Computed values

Compound & Symmetry & Method & Remark & Result & lab value \\
\hline
ScSn & No. 63 & r2SCAN meta-GGA & - & Fermi-level DOS including spin-orbit effects 0.57 per eV per atom & - \\
CoSbS & P213 & r2SCAN meta-GGA & - & Pugh's ductility index (B/G) 1.28; longitudinal sound velocity v$_L$ 5.84 km/s; transverse sound velocity 3.61 km/s; average speed of sound 3.98 km/s; Debye temperature 466 K; κ$_L$,min 1.1 W/mK & CoSbS (orthorhombic Pbca): Debye temperature 426 K (single crystal, calorimetric, heat capacity); CoSbS (phase not stated): longitudinal speed of sound 5878 m/s (ultrasonic), transverse speed of sound 3542 m/s (ultrasonic) \\
TlCdAsCl$_6$ & No. 149 & r2SCAN+rVV10 & - & calculated smallest valence-to-conduction band separation at the same k-point 3.37 eV; calculated E$_g$ (with SOC) 2.95 eV & - \\
Y4PtIn12 & Im-3m & r2SCAN meta-GGA & - & shortest Pt–In bond length 2.67 Å; shortest In–In distance 3.08 Å; shortest Y–In bond length 3.31 Å & - \\
HfWMn$_2$ & No. 225 & r2SCAN meta-GGA & - & reflectance at 450 nm 62 %; reflectance at 550 nm 63 %; reflectance at 633 nm 61 %; reflectance at 650 nm 61 % & - \\
C$_{36}$H$_{38}$ & No. 2 & HSE06 hybrid DFT & - & calculated E$_{gap}$ 3.35 eV & - \\
Ba$_2$YScTe$_5$ & No. 36 & r2SCAN+rVV10 & - & Pugh's ductility index (B/G) 1.93; longitudinal sound velocity v$_L$ 3.36 km/s; transverse sound velocity 1.86 km/s; average speed of sound 2.07 km/s; Debye temperature 187 K; κ$_L$,min 0.36 W/mK & - \\
CsKTcO$_4$ & No. 11 & r2SCAN meta-GGA & - & mean Cs Bader volume 37.1 Å^3; mean K Bader volume 20.1 Å^3; mean Tc Bader volume 12.2 Å^3; mean O Bader volume 19.4 Å^3 & - \\
hexagonal Li2O2 & P63/mmc & GW (G₀W₀@r2SCAN) & - & calculated smallest valence-to-conduction band separation at the same k-point 6.14 eV; renormalisation factor Z at the valence-band maximum 0.79; quasiparticle renormalization factor Z at the CBM 0.81 & optical gap 3.0 eV (powder, 295 K, UV/Vis diffuse reflectance) \\
GeSbSe & No. 52 & r2SCAN+rVV10 shifted to the HSE06 gap & - & calculated excess of the optical onset over the energy gap 0.06 eV; E$_{onset}$ (direct absorption, α = 10/μm) 2.08 eV; α$_{dir}$(589 nm) 13 per μm; ideal PCE at 0.5 μm absorber thickness (direct transitions only) 26.3 % & - \\
Nb$_6$VSn & No. 65 & r2SCAN meta-GGA & - & 5p-projected electron count per Sn site in the occupied bands 2.9; DOS-weighted average of E − E$_F$ over occupied Sn 5p states -3.30 eV & - \\
Ba$_2$PdAu$_6$Si & No. 166 & r2SCAN meta-GGA & - & calculated E$_g$ (with SOC) 0.00 eV & - \\
Ba5Hf2N6 & P-1 & r2SCAN meta-GGA & - & shortest Hf–N bond length 2.01 Å; shortest Ba–N bond length 2.59 Å & - \\
WS$_2$ & No. 187 & r2SCAN+rVV10 & - & calculated E$_{gap}$ 1.49 eV & WS2 (P-6m2): optical gap 2.0 eV (film, 1 layer, photoluminescence) \\
FePdPt$_4$P & No. 123 & r2SCAN meta-GGA & - & rigidity modulus 77.9 GPa; Young's modulus 210 GPa; transverse contraction ratio 0.35; theoretical density 15.5 g/cm³; bulk modulus B 230 GPa; universal anisotropy index A^U 0.61 & - \\
TlNi$_2$Se$_2$ & No. 139 & r2SCAN meta-GGA & - & Tl 6s projected DOS at the Fermi level (states/eV per Tl atom) 0.052; Tl 6p projected DOS at the Fermi level (states/eV per Tl atom) 0.10; Ni 3d projected DOS at the Fermi level (states/eV per Ni atom) 0.66; Se 4p projected DOS at the Fermi level (states/eV per Se atom) 0.46 & - \\
Rb$_2$KGeBr$_5$ & No. 36 & r2SCAN+rVV10 & - & mean Rb Bader volume 29.1 Å^3; mean K Bader volume 22.7 Å^3; mean Ge Bader volume 19.4 Å^3; mean Br Bader volume 41.1 Å^3 & - \\
BiAlTeCl4 & I-4 & r2SCAN+rVV10 & - & mean Bi Bader volume 26.2 Å^3; mean Al Bader volume 4.5 Å^3; mean Te Bader volume 40.3 Å^3; mean Cl Bader volume 33.5 Å^3 & - \\
Tl3BrF2 & P21/m & r2SCAN+rVV10 & - & electron effective mass m$_n$* (density of states) 1.9 m0; effective conduction band density of states (300 K) 6.4e+19 cm⁻³; spacing of the two lowest CBs 0.09 eV; hole eff. mass 1.5 m0; density of states effective mass of holes 3.2 m0; effective density of states at the valence band edge at 300 K 1.5e+20 cm⁻³ & - \\
ZrMn$_2$Ga$_4$ & No. 139 & r2SCAN meta-GGA & metallic, and in good metals electrons carry most of the heat & Pugh's ductility index (B/G) 1.46; longitudinal sound velocity v$_L$ 5.04 km/s; transverse sound velocity 3.01 km/s; average speed of sound 3.33 km/s; Debye temperature 398 K; κ$_L$,min 0.99 W/mK & - \\
BaSr$_2$TiO$_5$ & No. 71 & r2SCAN meta-GGA & - & m$_h$* (∥ b) 0.85 m0; hole effective mass along the a axis 7.8 m0; m$_h$* (∥ c) 13 m0 & - \\
BiSbO$_3$ & No. 148 & r2SCAN+rVV10 & - & ab-plane hole mass 1.0 m0; m$_h$* (∥ c) 2.4 m0 & - \\
BaZnOTe & No. 186 & r2SCAN+rVV10 & - & electric field gradient (EFG) V$_{zz}$ at tellurium nuclei -15.5 ×10²¹ V/m²; EFG asymmetry (Te) 0.00 & - \\
Na3Cr2US6 & C2/m & r2SCAN meta-GGA & - & Cr 3d projected DOS at the Fermi level (states/eV per Cr atom) 0.17; U 6d projected DOS at the Fermi level (states/eV per U atom) 0.025; U 5f projected DOS at the Fermi level (states/eV per U atom) 0.30; S 3p projected DOS at the Fermi level (states/eV per S atom) 0.040 & - \\